Task: estimate the r²SCAN+rVV10 result for Sn2BaNa (space group Pnma, #62).
Answer: bulk elastic modulus 28 GPa

Q: What does r2SCAN give for MnFe4Ga (space group P-3m1)?
A: The bulk elastic modulus is 122 GPa.

Task: estimate the r²SCAN+rVV10 result for Nb3InO9 (space group P21, #4).
Answer: bulk elastic modulus 120 GPa

Q: What does r2SCAN give for Sc3AsTe2 (space group C2/m, #12)?
A: The bulk elastic modulus is 72 GPa.

Task: estimate the r2SCAN result for MgAlCrS4 (space group Pnma).
Answer: bulk elastic modulus 72 GPa

Task: estimate the r2SCAN result for Hf4BN2 (space group C2/m, #12).
Answer: bulk elastic modulus 191 GPa

Task: estimate the r²SCAN+rVV10 result for Ge2SiSe6 (space group C2/c, #15).
Answer: bulk elastic modulus 23 GPa

Task: estimate the r²SCAN+rVV10 result for gray antimony (Sb).
Answer: bulk elastic modulus 39 GPa
In experiments on it, the bulk modulus is 38.3 GPa (measurement temperature between 1 and 300 K).

Task: estimate the r²SCAN+rVV10 result for BiTa3O9 (space group P21/m).
Answer: bulk elastic modulus 136 GPa

Q: What does r²SCAN+U give for Mg2VWO6 (space group P1)?
A: The bulk elastic modulus is 189 GPa.

Task: estimate the r²SCAN+rVV10 result for β-NaFeO2-type magnesium silicon nitride.
Answer: bulk elastic modulus 188 GPa
Experiment gives it a bulk modulus of 184 GPa (powder).

Q: What does r2SCAN give for MnFe (space group Pm-3m)?
A: The bulk elastic modulus is 118 GPa.

Q: What does r²SCAN+rVV10 give for InCd2AgS4 (space group Cm, #8)?
A: The bulk elastic modulus is 59 GPa.

Task: estimate the r2SCAN result for MoHfSi (space group Pnma, #62).
Answer: bulk elastic modulus 197 GPa

Task: estimate the r²SCAN+rVV10 result for ZnCu2GeTe4 (space group I-42m, #121).
Answer: bulk elastic modulus 57 GPa

Task: estimate the r2SCAN result for BiLaSr (space group I4/mmm, #139).
Answer: bulk elastic modulus 35 GPa